With HSE06, we obtain for the Rh-Co compound Rh5Co (P-3m1, trigonal) (biaxially strained by +1% in the (0001) plane, cell otherwise fixed) a density of states within about 0.2 eV of the Fermi energy of 0.735 states/eV per atom, a spin polarization near the Fermi level of -11.93 % and a largest on-site spin moment of 2.333 μ_B.
With vdW-DF3-opt1, we obtain for CuIn5 (P4/mmm) (-1.5% biaxial strain in the (100) plane) a volume of 22.7 Å³ per atom.
With rVV10, we obtain for the niobium zirconium selenide Nb2ZrSe6 (C2/m, monoclinic) a calculated Eg of 0.00 eV.
With PBEsol, we obtain for Ba3P2O2Se6 (P-3m1) (remark: doubtful) a mh* (harmonic average over directions) of 0.559 mₑ.
With PBEsol, we obtain for PrNiSi (I41md) a density of states within about 0.2 eV of the Fermi energy of 2.965 states/eV per atom, a spin polarization near the Fermi level of 76.55 % and a largest on-site spin moment of 1.840 μ_B.
Calculations on NbPt4S6Se4 (P3m1) (+2.4% uniaxial strain along [11-20], other dimensions held) with PBEsol yield a density of states within about 0.4 eV of the Fermi energy of 0.238 states/eV per atom.
Calculations on Ca2TaO3 (Immm) (at 8 GPa) with mBEEF yield a volume of 11.9 Å³ per atom.
With PBEsol+DMFT, we obtain for the manganese chromium selenide Mn2CrSe6 (C2/m, monoclinic) a maximum dynamically screened moment of a d shell in the paramagnetic state of 3.009 μ_B and a maximum short-time (τ = 0) d-shell moment of 3.270 μ_B.
With LDA, we obtain for the cesium indium chloride Cs2InCl5 (P4/mmm, tetragonal) (-0.5% uniaxial deformation along [100]) (remark: doubtful: the pseudopotential, basis or grid may have caused an error) a CBM effective mass of 1.02 mₑ.
Calculations on the scandium copper oxide Sc4CuO7 (C2/m, monoclinic) with PBEsol yield a wavenumber of the lowest-lying optical phonon at the Brillouin zone centre (negative if imaginary) of -33.54 cm^-1.
With MACE-MPA-0+D3(BJ) (machine-learned potential), we obtain for C16H4F10N4 (P-1, triclinic) (at 1 GPa) a volume of 10.1 Å³ per atom. In experiments on C16H4F10N4 (P-1) at ambient pressure, the volume is 10.82 Å³/atom (100 K, diffraction).
Calculations on Zn2Al3GaTe8 (C2) with r²SCAN yield a Zn-site bond length averaged over the 4 nearest neighbours of 2.665 angstrom.